Simulation summary

Compound & Symmetry & System & experimental value & Method & Remark & Result \\
\hline
Ag1 C2 Rb1 & P42/mmc & - & - & HSE06 & - & E_form 0.35 eV/atom \\
Ga2B2N3Sb & R3m & - & - & MS-PBEl & - & DOS near EF (about ±0.2 eV) 0.107 states/eV per atom \\
C26H26S2 & P-1 & - & - & HSE06+D3(BJ) & doubtful: the cell isn't fully relaxed & calculated smallest direct gap 3.188 eV; hole effective mass mh* harmonically averaged over directions 2.105 m_0 \\
Bi1 Nb1 O4 & C2/c & under biaxial strain of +1.5% in the (010) plane, other dimensions fixed & unstrained Bi1 Nb1 O4 (phase not stated): band gap = 2.6 eV & HSE06 & - & calculated electronic band gap 3.90 eV \\
Ag1 Co3 Ta1 Ti1 & R3m & - & - & EAM (force field) & - & volume 14.4 Å³/atom \\
Au1 Cu1 O2 Sb2 Se2 & P-4m2 & - & - & HSE06 & doubtful: it includes the strain energy of another functional's geometry & E_form -0.51 eV/atom \\
ilmenite-type ZnSiO3 & - & uniaxial strain ε = +3.6% along [0001] & - & r²SCAN & - & electron band mass 0.36 m_0 \\
Pd3AuSn2Sb6 & R-3 & - & - & MACE-MPA-0 (machine-learned potential) & - & lowest zone-center optical phonon frequency (negative if imaginary) 45.90 cm⁻¹ \\
Y2SbTe & Fd-3m & - & - & PBEsol & - & E_form -1.33 eV/atom \\
C18H12N4 & P-1 & at 0.5 GPa & - & HISS & - & electron band mass 1.43 m_0 \\
Al1 La1 Se2 & Cm & - & - & SCAN+rVV10 & - & optical absorption threshold at 10 per micron 1.437 eV; reflectance at 589 nm 43.01 %; n at 589 nm 3.970; k at 589 nm 1.779; n at 193 nm 1.937; k at 193 nm 2.236 \\
Cs5AuO2Se & P4/mmm & - & - & B1WC & - & calculated electronic band gap 2.43 eV \\
Al4 Lu1 Pd5 & P4/mmm & - & - & PET-OMat-S (machine-learned potential) & without LO-TO splitting & ω_max(Γ) 307 cm⁻¹ \\
N4 Ta1 Zr4 & I4/m & - & - & PBEsol & - & volume 12.7 Å³/atom \\
Cd2 Mg1 Se5 Sn2 & R3m & ordered R3m structure with 30% unlike-atom pairs & - & PET-OMAD-S (machine-learned potential) & - & E_form -0.60 eV/atom \\
Cd1 Ga1 Ge1 In1 N4 & I-4 & uniaxial strain ε = -2% along [100] & - & MACE-MPA-0 (machine-learned potential) & - & E_strained − E_unstrained 1.767 meV atom⁻¹; uniaxial tensile stress (negative in compression) -2.006 GPa \\
rock-salt YN & Fm-3m & +1.6% biaxial strain in the (110) plane, other dimensions held & - & SOGGA & without LO-TO splitting & ω_max(Γ) 186 cm⁻¹ \\
Ta4 W1 Zr3 & P4/mmm & - & - & PET-OMAD-S (machine-learned potential) & - & volume 18.8 Å³/atom \\
Al3 Mn1 Si2 Y3 & P-62m & - & - & MS2 & - & magnetization M 0.26 μ_B/atom \\
O4 Sr1 W1 & I41/amd & at the lattice parameters of BaWO4 & - & SevenNet-0 (machine-learned potential) & - & Voigt–Reuss–Hill shear modulus 11.62 GPa; E_Hill 30.12 GPa; stiffness matrix element C11 41.78 GPa; stiffness matrix element C12 3.12 GPa; stiffness matrix element C13 21.49 GPa; stiffness matrix element C33 65.97 GPa \\
Bi1 In1 Se2 & R3m & uniaxial strain ε = +0.5% along [1-100] & - & DSH & doubtful: the k-points may have missed a band edge, or a crossing of bands & calculated smallest direct gap 0.605 eV \\
Fe1 Ir1 Ni1 V1 & Pmmm & - & - & PBEsol+DMFT & - & highest long-lived on-site d-electron moment in the paramagnetic (PM) phase 0.978 μB; highest instantaneous on-site magnetic moment of the d electrons 2.018 μB; mass enhancement m*/m 1.952 \\
antiperovskite Mn4N & Pm-3m & - & volume = 11.57 Å³/atom (diffraction) & r²SCAN & - & volume 12.6 Å³/atom \\
As2 O4 Sr3 Te2 & R-3m & - & - & HSE06+D3(BJ) & - & calculated electronic band gap 2.18 eV \\